Simulation summary

r²SCAN predicts that TlTe (Fm-3m) has a formation energy per atom of -0.22 eV atom⁻¹. Measurements on TlTe (I4/mcm) find a formation enthalpy of -0.233 eV per atom (at 298 K, by electromotive force measurements).
r²SCAN gives the (100) facet of CuAu2TaTe4 (#111) a VBM depth below vacuum of 4.65 eV.
Boltzmann equation in r²SCAN gives Fe8OsAl6Si9 (#2) (temperature: 300) a mean relative phonon linewidth at 300 K (r2SCAN) of 0.8 % and a relative coherence contribution to the lattice thermal conductivity at 300 K (BTE, r2SCAN) of 8.04 %.
HSE06 predicts that Li2Ba3Zr(PO4)4 (#143) has a HSE06 maximum zone-center phonon frequency without the non-analytical term correction of 1246 cm^-1, an integrated molar absorption coefficient of the strongest IR line at the HSE06 level of 4310 km/mol per formula unit, a HSE06 total integrated infrared absorption intensity per unit volume of 52.90 km/mol per Å³, a HSE06 intensity of the strongest IR band as a share of the total IR intensity of 22 % and a position of the strongest IR peak (HSE06) of 970 cm^-1.
r²SCAN+rVV10 predicts that GaSe (#58) has a theoretical density of 5.20 g/cc, an E_hull (compound itself excluded from the hull) of 103 meV atom⁻¹ and a cohesive energy per atom of 3.44 eV atom⁻¹. In the lab, GaSe (hexagonal, layered) shows a density of 5.03 g/cm³.
r²SCAN+rVV10 predicts that Cs2HgCd4SnSe8 (#15) has a formation energy per atom of -0.82 eV atom⁻¹.
PBEsol predicts that HoS (Fm-3m) has a logarithmically averaged phonon energy ħω_log of 12.6 meV, a London penetration depth λ_L in the clean limit of 35 nm, an intrinsic coherence length ξ_0 of 372 nm, a spread of SC gap Δ(k) over the FS of 58 % and a twice the first moment of the Eliashberg function α²F(ω) of 195 meV².
HSE06 predicts that SiC4 (Pn-3m) has a computed E_g of 4.69 eV.
r²SCAN predicts that Cd2GaC (#162) has a net magnetization of 0.00 μB per atom.
HSE06 gives CuSiP (#160) a volume per atom of 19.6 Å³/atom.
r²SCAN gives Ba2La2MgTi3O12 (#148) a formation energy per atom of -3.49 eV atom⁻¹.
a photodiode's simulation (drift-diffusion, with HSE06's gap and AMSET on r²SCAN's bands) gives InCl2F (#71) (wavelength: 193, thickness: 2000, diameter: 80, bias: 5, gap: HSE06, bands: semilocal) a bandwidth (BW) as a photodiode of 2.12 GHz, a QE at 193 nm of 100 %, a bandwidth-efficiency product of 2.12 GHz and a photodiode saturation current density of 119.5 A/cm².
r²SCAN+rVV10 gives Ni2Rh2Ir (#12) (remark: the magnetic order is undecided) a net magnetization of 0.19 μB per atom.
r²SCAN predicts that the (0001) facet of InSi8P (#160) (remark: may be polar) has a surface energy σ of 1.22 J/m².
r²SCAN+rVV10 gives CsLiBe2I6 (#1) a net magnetization of 0.00 μB per atom.
r²SCAN, harmonic predicts that Ta2Ru4ZnSn (P4/mmm) (element: Sn) has a frequency of the lowest-lying optic mode at the Brillouin-zone centre (r²SCAN, imaginary taken as negative) of 119 cm^-1, a highest zone-centre mode frequency from r²SCAN, neglecting LO–TO splitting of 240 cm^-1, a r2SCAN frequency of the softest cell-doubling mode (imaginary shown as negative) of 82 cm^-1, a r²SCAN minimum phonon frequency (negative if imaginary, otherwise set to 0) of 0 cm^-1, a maximum phonon frequency (r2SCAN) of 270 cm^-1 and an average phonon frequency (r2SCAN) of 175 cm^-1.
r²SCAN predicts that the (20-1) facet of OsGe2 (#12) has a work function φ of 4.90 eV.
HSE06 predicts that CeHfSbO6 (#149) has a formation energy per atom of -2.81 eV atom⁻¹.
r²SCAN predicts that the (210) facet of Cs2NaErF6 double perovskite has a surface energy σ of 0.45 J/m².
r²SCAN predicts that KZnAlS3 (Cc) has a maximum thickness-mode coupling k_t² for longitudinal bulk acoustic waves of 1.1 %, a largest d_33 over all crystal orientations of 7.9 pC/N, a highest longitudinal piezoelectric stress constant of 0.24 C/m², a highest e31,f of a substrate-clamped film of 0.32 C/m², a piezoelectric voltage coefficient g_33 along the direction of its maximum of 106.1 mV m/N and a max. harvester FoM e31,f²/ε of 1.4 GPa.
AMSET without the carriers' screening of phonons (r²SCAN's bands fitted to HSE06's, with spin-orbit coupling) gives rucklidgeite (PbBi2Te4) (R-3m) (temperature: 600, bands: hse06, carriers: holes, doping: 19) a hole POP scattering rate at 600 K (undoped crystal) of 102.0 per ps.
r²SCAN+rVV10 predicts that Li2BaSn2Te4 (#166) has a compression modulus of 36 GPa.
r²SCAN, of the electrons alone, at long wavelengths predicts that LiBiS2 (Fd-3m) has an optical birefringence of 0.000 and a refr. index of 2.920.
HSE06, on the structure from r²SCAN+rVV10 predicts that TlI3 (#165) has a high-frequency dielectric constant (HSE06) of 6.75.